Simulation summary

[MACE-MPA-0 (machine-learned potential)] ScNbPt2 [Amm2]: E_form = -0.8 eV per atom
[MACE-MPA-0 (machine-learned potential)] Cs2SnGeCl6 [P4/m]: E_form = -1.5 eV per atom
[PBE+D3(BJ)] copper(II) selenide (CuSe) [Fm-3m]: E_form = -0.1 eV per atom; vs expt.: CuSe (P63/mmc): formation enthalpy -39.5 kJ/mol, or -0.205 eV/atom (298 K)
[r2SCAN+D3(BJ)] ZrSe2 [Fm-3m]: E_form = -1.2 eV per atom
[PBEsol] Zr2TiN3 [I4/mmm]: E_form = -1.9 eV per atom
[r2SCAN] W3SO12 [Pmmm] (remark: doubtful: it includes the strain energy of another functional's geometry): E_form = -1.7 eV per atom
[PBE] Rh2NiCu [Cm] (remark: doubtful: it includes the strain energy of another functional's geometry): E_form = 0.1 eV per atom
[PBEsol] TaHf2N3 [Cm]: E_form = -1.5 eV per atom
[PBE+D3(BJ)] Ta2Pt2SSe7 [Pm]: E_form = -0.5 eV per atom
[PBE] MnNiAgCd [P4mm]: E_form = 0.2 eV per atom
[PBEsol] rutile hafnia [P4_2/mnm] (remark: doubtful: it includes the strain energy of another functional's geometry): E_form = -3.6 eV per atom; vs expt.: HfO2 (phase not stated): formation enthalpy -1094 kJ/mol
[LDA] HfSn3S2Se6 [P3m1] (remark: doubtful: it includes the strain energy of another functional's geometry): E_form = -0.6 eV per atom
[SCAN] ScGaN2 [P3m1] (remark: doubtful: it includes the strain energy of another functional's geometry): E_form = -1.2 eV per atom
[PBE] Ruddlesden-Popper Ba3Zr2S7 [I4/mmm] (remark: doubtful: it includes the strain energy of another functional's geometry): E_form = -1.9 eV per atom
[r2SCAN] RuNi2Si6 [P-3m1]: E_form = -0.3 eV per atom
[PBEsol] AuCuSn2 [P-3m1]: E_form = -0.2 eV per atom
[revPBE] Ru5Co3Ni2 [Cmmm] (remark: doubtful: it includes the strain energy of another functional's geometry): E_form = 0.2 eV per atom
[PBE+U] BiTlCo2O6 [P4mm]: E_form = -1.2 eV per atom
[LDA] YAu4Al8 [I4/mmm] (remark: doubtful: it includes the strain energy of another functional's geometry): E_form = -0.4 eV per atom
[r2SCAN] Mg4CdZnO6 [P2/m] (remark: doubtful: it includes the strain energy of another functional's geometry): E_form = -2.4 eV per atom
[r2SCAN+rVV10] HfZrGe2O8 [I-4m2] (remark: doubtful: it includes the strain energy of another functional's geometry): E_form = -2.9 eV per atom
[PET-MAD-S 1.6 (machine-learned potential)] ScBN2 [R3] (remark: doubtful: it includes the strain energy of another functional's geometry): E_form = -1.3 eV per atom
[optB88-vdW] wurtzite silicon carbide, starting prototype: wurtzite (remark: doubtful: it includes the strain energy of another functional's geometry): E_form = -0.3 eV per atom; vs expt.: SiC (F-43m): formation enthalpy -73.1 kJ/mol (give or take 0.033, at 298 K)
[rev-vdW-DF2] lithium indium oxide (LiInO2) [P4/mmm]: E_form = -1.5 eV per atom